Simulation summary

Calculations on LaLuSi2O7 (C2) (on the lattice of YLuSi2O7) with sX-LDA yield a calculated energy gap of 6.37 eV.

With DFT-r2SCAN, we obtain for LaAgOS (Cmme, no. 67) a mean atomic volume of 19.7 Å3/atom. In experiments on LaAgOS (P4/nmm), the volume is 18.53 Å³/atom (diffraction).

With DFT-HSE06, we obtain for intermetallic SrPtGa2 (R-3m, no. 166) a mean atomic volume of 22.6 Å3/atom.

Calculations on NiPd3Co4 (C222) with r2SCAN+rVV10 yield a calculated energy gap of 0.00 eV.

Calculations on ordered Mg0.25Hg0.75Te (P3m1, no. 156) with PET-OMat-S (machine-learned potential) yield a mean atomic volume of 36.3 Å3/atom.

Calculations on RbNaAsH (P3m1, no. 156) with PET-OMat-S (machine-learned potential) yield a GH of 7.69 GPa, an isotropic Young's modulus in the Voigt–Reuss–Hill (VRH) scheme of 19.39 GPa, an elastic stiffness coefficient c11 of 33.57 GPa, an elastic stiffness coefficient c12 of 12.78 GPa, an elastic stiffness coefficient c13 of 5.17 GPa and an elastic stiffness coefficient c33 of 17.57 GPa.

With rigid-ion Morse (force field), we obtain for the strontium magnesium oxide SrMgO2 (P3_121, no. 152) (remark: without LO-TO splitting) a highest-frequency Γ mode without LO–TO splitting of 665 1/cm.

With DFT-PBEsol, we obtain for the aluminum vanadium oxide AlVO4 (Cmcm, no. 63) a transverse elastic wave velocity in the polycrystal of 4.393 km/s and a Debye temperature from elastic constants of 656.6 K.

With DFT-r2SCAN, we obtain for Cu2HgSnSSe3 (Cm, no. 8) a mean bond length at the Cu site for 4-fold coordination of 2.393 angstrom.

With SevenNet-0 (machine-learned potential), we obtain for ordered Zr0.5Ti0.5CoSi (Imma, no. 74) a compression modulus of 146 GPa.

With DFT (LDA), we obtain for SrMg2PAs (I4mm, no. 107) a hole effective mass (harmonic mean over directions) of 0.412 m₀.

With DFT-PBEsol, we obtain for the silver strontium iodide Ag2SrI4 (C2/m, no. 12) a hole effective mass (harmonic mean over directions) of 0.728 m₀.

Calculations on the indium gallium aluminum nitride InGa3Al2N6 (P3m1, no. 156) with M05-2X yield a calculated direct gap Eg,dir of 5.434 eV.

With DFT-PBEsol, we obtain for intermetallic LaYAg2 (P4/mmm, no. 123) (remark: without LO-TO splitting) a highest-frequency Γ mode without LO–TO splitting of 139 1/cm.

With DFT (LDA), we obtain for intermetallic TiMoCo6 (P4/mmm, no. 123) (cell parameters taken from TiMoRu6) a net spin moment of 0.45 μ_B/atom.

Calculations on TaMn3Ge2C2 (P3m1) with DFT-HSE06 (remark: doubtful) yield a mean atomic volume of 13.3 Å3/atom.

With DFT-PBEsol, we obtain for the manganese nickel copper nitride MnNi2CuN (P4/mmm, no. 123) (remark: not the ground state) a transverse elastic wave velocity in the polycrystal of 2.859 km/s and a Debye temperature from elastic constants of 437.7 K.

Calculations on the copper sulfide CuS (P6_3mc, no. 186) (+2.4% biaxial strain parallel to (0001), zero out-of-plane strain) with DFT-HSE06 yield a calculated energy gap of 0.00 eV.

Calculations on Ti3Cu2Pd (P4/mmm) with DFT-HSE06 yield a D(E) averaged from about 0.2 eV below to about 0.2 eV above EF of 0.912 states/eV per atom.

With MACE-MPA-0 (machine-learned potential), we obtain for SrTiF6 (R-3m) a mean atomic volume of 13.8 Å3/atom.

With DFT-r2SCAN, we obtain for LiPbNO (R3m, no. 160) a theoretical density of 6.933 g cm⁻³, a nearest-neighbor distance averaged over all atoms of 2.070 angstrom, a unit-cell parameter a of 3.492 angstrom, a c of 16.62 angstrom and an average Pb-site bond length (4 nearest neighbors) of 2.153 angstrom.

Calculations on Au2PdIn (I-4m2) with SevenNet-0 (machine-learned potential) yield a formation energy from the elements of -0.29 eV per atom.

Calculations on ordered NaGaSTe0.5Se0.5 (Pm, no. 6) with DFT-r2SCAN (remark: doubtful) yield an average electron effective mass of 0.67 m₀.

Calculations on the palladium platinum arsenide PdPt2As2 (R-3m, no. 166) with DFT-r2SCAN yield a mean atomic volume of 17.4 Å3/atom.